{"compound": "Ce3Pd3Bi4", "space_group": "I-43d", "method": "BEEF-vdW", "formation energy [eV per atom]": -0.75}
{"compound": "xenotime HoPO₄", "experiment": "formation enthalpy = -1972 kJ/mol, or -3.406 eV/atom (powder, 298.15 K, oxide-melt solution calorimetry)", "method": "RPBE", "formation energy [eV per atom]": -2.84}
{"compound": "half-Heusler ErPdBi", "method": "OFR2", "formation energy [eV per atom]": -1.00}
{"compound": "Sb₂O₅", "space_group": "C2/c, No. 15", "experiment": "formation enthalpy = -971.9 kJ/mol, or -1.439 eV/atom (298 K)", "method": "BLYP", "formation energy [eV per atom]": -1.10}
{"compound": "post-perovskite CaIrO₃", "method": "revPBE+D3", "formation energy [eV per atom]": -1.66}
{"compound": "Ba6BiB3S12", "space_group": "P21/c", "method": "r2SCAN", "formation energy [eV per atom]": -1.65}
{"compound": "ZrIr", "space_group": "Pm3̄m, No. 221", "method": "LDA", "formation energy [eV per atom]": -0.77}
{"compound": "Tl₄PbTe₃", "space_group": "I4/mcm, No. 140", "method": "PBE+D3", "formation energy [eV per atom]": -0.31}
{"compound": "ErBiW2O9", "space_group": "Pnma", "method": "MS2", "formation energy [eV per atom]": -2.33}
{"compound": "B2 LuIr", "space_group": "Pm3̄m, No. 221", "experiment": "formation enthalpy = -171 kJ/mol (298 K, high temperature calorimetry)", "method": "vdW-DF2", "formation energy [eV per atom]": -1.06}
{"compound": "rutile NiF₂", "space_group": "P4₂/mnm, No. 136", "experiment": "formation enthalpy = -651.5 kJ/mol (298 K)", "method": "revPBE+D3", "remark": "D3 may have made this false", "formation energy [eV per atom]": -1.57}
{"compound": "B19 TiPd", "space_group": "Pmma, No. 51", "method": "LDA", "formation energy [eV per atom]": -0.58}
{"compound": "Bi2O2Se", "space_group": "I4/mmm", "experiment": "formation enthalpy = -437.7 kJ/mol (298 K, temperature dependence of measured decomposition pressure)", "method": "r2SCAN0", "formation energy [eV per atom]": -0.96}
{"compound": "Cs₂ZnGe₃S₈", "space_group": "P2₁/c, No. 14", "method": "vdW-DF-cx", "remark": "it relaxed far from the starting structure", "formation energy [eV per atom]": -0.77}
{"compound": "SrHI₃O₉", "space_group": "P2₁/c, No. 14", "method": "HSEsol", "formation energy [eV per atom]": -0.87}
{"compound": "zircon-type LuVO₄", "method": "RPBE", "formation energy [eV per atom]": -2.84}
{"compound": "Cs₂SnI₆ double perovskite", "method": "rVV10", "formation energy [eV per atom]": -0.93}
{"compound": "211 MAX phase V₂AlC", "experiment": "formation enthalpy = -188.3 kJ/mol, or -0.4879 eV/atom (298 K, from measured equilibrium temperature)", "method": "optB88-vdW", "formation energy [eV per atom]": -0.54}
{"compound": "pyrite-type SiP₂", "method": "PBE+D3", "formation energy [eV per atom]": -0.23}
{"compound": "K₂CuGa₃Se₆", "space_group": "C2/c, No. 15", "method": "r2SCAN+D3", "formation energy [eV per atom]": -0.95}
{"compound": "Ba₅(BO₃)₃F", "space_group": "Pnma, No. 62", "method": "LAK", "formation energy [eV per atom]": -3.14}
{"compound": "TiCl₄", "space_group": "P2₁/c, No. 14", "method": "vdW-DF2", "formation energy [eV per atom]": -1.88}
{"compound": "stannite Cu2ZnGeSe4", "space_group": "I-42m", "method": "PBE", "formation energy [eV per atom]": -0.36}
{"compound": "L12 PdCu₃", "method": "HSE06+D3", "formation energy [eV per atom]": -0.14}